First-principles data

Formula; Symmetry; System; Functional; Remark; Calculated E_g [eV]; experimental value
ordered AgGaS0.5Te1.5; #6; P1-type order, 50% pairs of dissimilar atoms; DFT-r2SCAN; -; 0.0; -
ordered HgS0.5Te0.5; #26; cell parameters taken from Pb2STe; PBE0-1/3; -; 1.6; -
Ni4La2P3; #119; -; HISS+SOC; -; 0.0; -
BiCsS2; #160; cell parameters taken from RbBiS2; DFT-HSE06; -; 1.7; unstrained BiCsS2 (β, CsSbS2 type, P21/c): band gap = 1.43 eV
tin(II) sulfide; #11; -1% (001) biaxial strain; rev-vdW-DF2; doubtful: the gap is so narrow that the bands may be crossed or inverted; 0.1; unstrained SnS (orthorhombic (GeS-type, Pnma)): band gap = 1.16 eV (single crystal, 20 K, x-polarised optical absorption)
MnB2GeO6; R-3; spins alternating (0001) planes; DFT-r2SCAN; -; 3.4; -
C4H16Cl6N2Pt; #71; under 4 GPa; HSE06+D3; -; 3.4; -
LaMg2Si2; #123; -; HSE12s; -; 0.0; -
Sc2S2Te; #71; -; DFT-HSE06; -; 1.6; -
RaSrSTe; R3m; -; DFT-PBEsol; -; 1.6; -
W12MoNb2Ta; #69; under 16 GPa; DFT-HSE06; -; 0.0; -
Bi2LaO4Cl; #123; +1% (001) biaxial strain; HISS; -; 2.5; unstrained Bi2LaO4Cl (P21/c): band gap = 2.79 eV (powder, optical absorption edge)
SnCdBr6; #148; cell parameters taken from CdOsBr6; vdW-DF-cx; -; 0.9; -
barium fluorozirconate; #225; -; DFT-HSE06; -; 9.2; -
alpha-quartz germanium oxide; -; uniaxially strained by -3% along [0001]; DFT-HSE06; -; 5.5; unstrained GeO2 (hexagonal, quartz type, P3121): band gap = 6.6 eV
Cd3Hg2S5; Imm2; +1.5% biaxial strain in the (001) plane; GLLB-SC; -; 1.1; -
ordered W0.6Mo0.4Ru; #123; -; OFR2; -; 0.0; -
Pd3BaO4; #65; -; PBEsol+DMFT; -; 0.4; -
paraelectric barium monoaluminate; -; -2.4% (0001) biaxial strain; vdW-DF-cx; -; 4.3; unstrained BaAl2O4 (P63): band gap = 5.8 eV (approximate)
CaZnAsI; R-3m; +1.8% shear strain between [1-100] and [0001]; r2SCAN+D3(BJ); -; 1.1; -
MgSnPb3Te5; #160; uniaxially strained by -1% along [11-20]; DFT-HSE06; -; 0.8; -
SiSn; P3m1; -; DFT (LDA); doubtful: the gap is so narrow that the bands may be crossed or inverted; 0.1; -
ordered CdSn0.5Si0.5AsSb; #1; -; DFT-HSE06; -; 0.6; -
TaSi3C4; #38; -; DFT (LDA); -; 0.0; -